Computed values

According to r2SCAN+rVV10, the (001) surface of SnHPO4 [P21/c] has a surface energy σ of 0.39 J m-2.

According to r2SCAN+rVV10, AlCu2BS4 [I-4, No. 82] has a total magnetic moment per atom of 0.00 μB/atom.

According to r²SCAN, Sc4GeTe3 [P63/mmc, No. 194] has a ρ of 5.37 g/cm^3, an E_hull (compound itself excluded from the hull) of 1 meV per atom, a cohesive energy E_c of 4.63 eV per atom and an electronic density of states at the Fermi level N(E_F) of 0.42 per eV per atom.

According to r²SCAN, the (11-1) surface plane of Ti4Zr12MgBa15O48 [Cm, No. 8] has a surface energy σ of 1.10 J m-2.

According to r²SCAN, Mg7In8CrF40 [P-1] has a K_0 of 82 GPa.

According to r²SCAN, the (101) surface plane of NbLaN2 [Pnma, No. 62] has a surface energy σ of 1.44 J m-2.

At the r²SCAN level, Ni9ScU2 [R3m, No. 160] shows a r.m.s. velocity on the Fermi surface of 1.42 10⁵ m/s, an ω_p,a of 1.62 eV, an ω_p (E ∥ b) of 1.62 eV and a ħω_p,c of 2.18 eV.

At the an optimally tuned hybrid with spin-orbit coupling level, SbSiTe3 [R-3, No. 148] shows a computed VBM–CBM gap of 0.82 eV. In the lab, SbSiTe3 (R-3) shows a band gap of 0.6 eV (powder, optical absorption edge).

According to HSEsol, Cd9Mg15Te8Se16 [P1, No. 1] (treated as non-magnetic) has a ρ of 4.42 g/cm^3.

According to r²SCAN, the (201) surface plane of TiHf2Si2 [P4/mbm, No. 127] (remark: on (201), with the saddle 0.64 eV below the gas) has a H2O dissociation barrier starting from the gas-phase molecule at the r2SCAN level of 0.00 eV.

According to r²SCAN, CdAlAsSe [Pca21] has a ρ of 4.79 g/cm^3, an E_hull (compound itself excluded from the hull) of 1 meV per atom and a cohesive energy E_c of 3.21 eV per atom.

According to r2SCAN+rVV10, CdC6O4N2H2 [P21/c] has a cell volume per atom of 10.8 Å³ per atom. When CdC6O4N2H2 (P21/c) is measured, the volume is 11.26 Å³/atom (292 K, diffraction).